[r2SCAN] HfZrCB (space group P4/mmm): atomic volume = 13.5 Å^3/atom
[PBEsol] stannite Cu2CdGeSe4 (space group I-42m): atomic volume = 22.6 Å^3/atom
[r2SCAN] K2CaCdBi2 (space group P-4m2): atomic volume = 36.5 Å^3/atom
[SevenNet-0 (machine-learned potential)] MgPbSSe (space group C2/m): atomic volume = 23.8 Å^3/atom
[rVV10] AuC8CuN6 (space group Cm) (remark: doubtful: it relaxed to a cell whose proportions differ from the given one's by over 8%): atomic volume = 14.7 Å^3/atom
[CHGNet 0.3.0 (machine-learned potential)] L10 AgPd, 1/1 superlattice: atomic volume = 16.6 Å^3/atom
[LDA] hexagonal BN: atomic volume = 8.5 Å^3/atom [measured: volume 9.04 Å³/atom (diffraction)]
[PET-MAD-S 1.6 (machine-learned potential)] ordered Sc0.5Al0.5N (space group P-4m2): atomic volume = 12.4 Å^3/atom